Computed values

According to HSE06 hybrid DFT, Mg2RhAl in P63/mmc has a volume of 17 Å³ per atom. At the r²SCAN-L level, orthorhombic IrBaK2O5 in Immm (at 4 GPa) shows a volume of 15 Å³ per atom. According to PET-OMat-S (machine-learned potential), Sr4CuAg3Zn2 in Cm (+2% biaxial strain in the (001) plane) has a volume of 28 Å³ per atom. At the r2SCAN meta-GGA level, orthorhombic ordered Cd0.25Hg0.75S in Amm2 shows a volume of 26 Å³ per atom. At the r²SCAN+rVV10 level, trigonal Pb3SeTe2 in P-3m1 shows a volume of 32 Å³ per atom. According to HSE06 hybrid DFT, monoclinic Zn2CdCa3N2As2 in Pm has a volume of 19 Å³ per atom. At the HSE06 hybrid DFT level, trigonal RhSrNaF6 in P312 (+2.4% (0001) biaxial strain) shows a volume of 16 Å³ per atom. According to r2SCAN meta-GGA, orthorhombic AlYC in Cmcm has a volume of 16 Å³ per atom. At the HSE12s level, Hf4TiMo in Amm2 shows a volume of 21 Å³ per atom. According to r2SCAN meta-GGA, Au2GaPb2 in Cmc21 has a volume of 26 Å³ per atom. According to DFT (PBEsol), orthorhombic GaSn3N in Cmcm has a volume of 20 Å³ per atom. According to PET-OMat-S+D3(BJ) (machine-learned potential), orthorhombic KCsS in Pnma has a volume of 34 Å³ per atom. According to DFT (PBEsol), monoclinic Sn4Rh5CoZr4 in Pm has a volume of 18 Å³ per atom. According to DFT (PBEsol), tetragonal NiGdSb2 in P4/nmm has a volume of 22 Å³ per atom. According to HSE06 hybrid DFT, LaNd2SnO in P4/mmm (+2% biaxial strain in the (001) plane) has a volume of 25 Å³ per atom. According to HSE06 hybrid DFT, rhombohedral CrSbF6 in R-3 (remark: doubtful: it relaxed to a cell whose proportions differ from the given one's by over 8%) has a volume of 16 Å³ per atom. At the r2SCAN meta-GGA level, Zr2Co2Sn in P4/mbm (-1.5% uniaxial strain along [001]) shows a volume of 17 Å³ per atom. According to DFT (PBEsol), tetragonal CoEuGe3 in I4mm has a volume of 18 Å³ per atom. According to DFT-LDA, MgZn2O3 in I-4m2 (+2% biaxial strain in the (110) plane) has a volume of 12 Å³ per atom. At the DFT (PBEsol) level, monoclinic Pb3Y4Si5 in C2 shows a volume of 23 Å³ per atom. At the GAM level, TiZr2C2 in Immm shows a volume of 14 Å³ per atom. At the DFT (PBEsol) level, cubic FeBe4Ge in F-43m shows a volume of 9 Å³ per atom. At the MACE-MPA-0 (machine-learned potential) level, La4Ge2SSe in Imma (Imma order with 62% unlike pairs) shows a volume of 29 Å³ per atom. At the r²SCAN+D3(BJ) level, trigonal S (elemental sulfur) in P3221 (+1% axial strain in the [0001] direction) shows a volume of 24 Å³ per atom. Measurements on unstrained S (Fddd) find a volume of 25.52 Å³/atom (diffraction).